{"compound": "Al2AsP", "space_group": "P-4m2", "system": "neutral P vacancy, 32-atom cell", "method": "revPBE", "calculated widest gap near the Fermi level [eV]": 0.976, "calculated gap between filled and empty levels [eV]": 0.000}
{"compound": "scandium orthophosphate", "space_group": "I4̄, no. 82", "method": "PBE0", "calculated widest gap near the Fermi level [eV]": 7.457, "calculated gap between filled and empty levels [eV]": 7.457, "measured": "ScPO4 (I41/amd): optical gap = 7.5 eV (powder, exciton peak in VUV luminescence excitation spectrum)"}
{"compound": "SnHfO₄", "space_group": "Cmmm, no. 65", "system": "in-plane biaxial strain of -0.75%, (001)-oriented, i.e. {001} in the tetragonal setting", "method": "PBEsol", "calculated widest gap near the Fermi level [eV]": 2.353, "calculated gap between filled and empty levels [eV]": 2.353}
{"compound": "Sn₃HfO₈", "space_group": "Pmmm, no. 47", "system": "vanadium replacing tin (site 2 of 3), 1 out of 6", "method": "PBE", "remark": "doubtful", "calculated widest gap near the Fermi level [eV]": 0.697}
{"compound": "GaZnPS", "space_group": "R3m, no. 160", "system": "selenium replacing sulfur (Se_S), 1 out of 7", "method": "GLLB-SC", "calculated widest gap near the Fermi level [eV]": 2.973, "calculated gap between filled and empty levels [eV]": 2.973}
{"compound": "Zn₃SSeTe", "space_group": "P3m1, no. 156", "system": "phosphorus replacing selenium (P_Se), 1 out of 4", "method": "LAK", "calculated widest gap near the Fermi level [eV]": 1.450, "calculated gap between filled and empty levels [eV]": 0.000}
{"compound": "α-NaH₂N", "method": "HSE06@PBE", "calculated widest gap near the Fermi level [eV]": 3.305, "calculated gap between filled and empty levels [eV]": 3.305}
{"compound": "ordered Mg₀.₂₅Zn₀.₇₅O", "space_group": "Cm, no. 8", "system": "copper replacing magnesium (Cu_Mg) (site 2 of 2), 1 out of 4", "method": "HSE06+D4", "remark": "doubtful", "calculated widest gap near the Fermi level [eV]": 2.637, "measured": "Mg0.25Zn0.75O (alloy, P63mc): band gap = 3.83 eV (film, optical absorption)"}
{"compound": "ordered CuIn₀.₅Ga₀.₅O₂", "space_group": "P3̄m1, no. 164", "system": "magnesium replacing gallium (Mg_Ga), 1 out of 4", "method": "PBE", "calculated widest gap near the Fermi level [eV]": 0.531, "calculated gap between filled and empty levels [eV]": 0.000}
{"compound": "InGa2As3", "space_group": "Cm", "system": "neutral Ga-on-In antisite, under +0.8% of biaxial strain in the (10-10) plane ({211} on the underlying cubic axes), 24-atom cell", "method": "r2SCAN", "calculated widest gap near the Fermi level [eV]": 0.203, "calculated gap between filled and empty levels [eV]": 0.203}
{"compound": "zinc telluride", "space_group": "F4̄3m, no. 216", "system": "neutral missing tellurium atom (V_Te), calculated in a cell of 32 atoms", "method": "PBE0@PBE", "calculated widest gap near the Fermi level [eV]": 2.929, "calculated gap between filled and empty levels [eV]": 2.929, "measured": "undoped ZnTe (F-43m): band gap = 2.39 eV (2 K)"}
{"compound": "InScYN₃", "space_group": "P3m1, no. 156", "system": "neutral indium antisite on the scandium site (In_Sc) (site 1 of 2), calculated in a cell of 36 atoms", "method": "PBEsol", "calculated widest gap near the Fermi level [eV]": 1.137, "calculated gap between filled and empty levels [eV]": 1.137}
{"compound": "ZnSnSSe", "space_group": "R3m, no. 160", "system": "neutral selenium antisite on the sulfur site (Se_S), calculated in a cell of 28 atoms", "method": "HSE06@PBE", "calculated widest gap near the Fermi level [eV]": 1.261, "calculated gap between filled and empty levels [eV]": 1.261}
{"compound": "ordered Ga₀.₈Al₀.₂Sb", "space_group": "Cm, no. 8", "system": "neutral aluminum antisite on the gallium site (Al_Ga) (site 1 of 2), calculated in a cell of 30 atoms", "method": "vdW-DF-C09", "calculated widest gap near the Fermi level [eV]": 0.329, "calculated gap between filled and empty levels [eV]": 0.329, "measured": "Ga0.8Al0.2Sb (alloy, F-43m): band gap = 0.94 eV (300 K, cast ingot, p-type 8.6e17 to 2.8e18 cm-3, optical)"}
{"compound": "ScTaO4", "space_group": "I-4m2", "method": "PBEsol", "calculated widest gap near the Fermi level [eV]": 2.724, "calculated gap between filled and empty levels [eV]": 2.724}
{"compound": "ordered Si₀.₅Ge₀.₅O₂", "space_group": "Pnc2, no. 30", "system": "neutral silicon antisite on the germanium site (Si_Ge), calculated in a cell of 24 atoms", "method": "HSE06@PBE", "calculated widest gap near the Fermi level [eV]": 5.404, "calculated gap between filled and empty levels [eV]": 5.404}